Simulation summary

Compound; Symmetry; Functional; Remark; Result; measured
SrGeN₂; C2/c; DFT (r2SCAN); -; energy of formation -0.55 eV/atom; -
Hf₃Se₂S₄; C2/m; hybrid DFT (HSE06); -; calculated band gap 1.55 eV; -
AuLi₅O₄; I-4; DFT (r2SCAN); -; volume 9.6 Å³/atom; -
Mn7Rh3; I41md; DFT (r2SCAN); the magnetic order is undecided; "largest atomic moment 3.78 μB; magnetisation 0.33 T; size of the spin polarisation at Fermi level 18 %; lead of parallel spins over the best other order -354 meV per magnetic atom"; -
Tl₄Pd₃Cs₃; P3m1; DFT (r2SCAN); -; net moment 0.00 μB/atom; -
LiAgCo2O4; P63/mmc; r2SCAN+U; -; "electronic permittivity 6.89; lowest optical vibration at Γ 27 cm⁻¹; highest vibration at Γ, with the longitudinal shift 710 cm⁻¹"; -
USiSe; I4/mmm; DFT-PBE; -; "largest atomic moment 1.73 μB; magnetisation 0.00 T; size of the spin polarisation at Fermi level 0.0 %; lead of parallel spins over the best other order -22 meV per magnetic atom"; -
NaN₂H₅; Cm; DFT (r2SCAN); -; energy of formation -0.36 eV/atom; -
orthorhombic AlGdO₃; -; hybrid DFT (HSE06); -; volume 10.3 Å³/atom; volume = 10.38 Å³/atom (295 K, diffraction)
Co₃Mn₂Ge; P6₃/mmc; DFT-PBE; -; energy of formation -0.01 eV/atom; -
Al₄Pt₄Ni₄Ca; I4/mmm; DFT-PBE; -; net moment 0.00 μB/atom; -
RhLi₃O₃; P-1; DFT (r2SCAN); -; energy of formation -1.65 eV/atom; -